DFT results

- rock-salt LiF, at a pressure of 10 GPa: WC volume 7 Å³ per atom [lab value: LiF (Fm-3m) at ambient pressure: volume = 8.17 Å³/atom (diffraction)]
- PtZrS2Se2 (P2/m): LDA volume 21 Å³ per atom
- Cd2RhMn (Fm-3m), at a pressure of 6 GPa: PBE volume 16 Å³ per atom
- TaZrCN (P4/mmm), uniaxially strained by -0.8% along [001]: SevenNet-l3i5 (machine-learned potential) volume 12 Å³ per atom
- SnZr2Ca3O9 (P4/mmm), at a pressure of 3 GPa: PET-OMat-S (machine-learned potential) volume 14 Å³ per atom
- WTi3Si8 (Amm2), uniaxially strained by -1% along [100]: PET-OMAD-S (machine-learned potential) volume 14 Å³ per atom
- GaAsP2S6 (P21): rev-vdW-DF2 volume 22 Å³ per atom
- O3-NaCoO2 (R-3m): MACE-MPA-0 (machine-learned potential) volume 10 Å³ per atom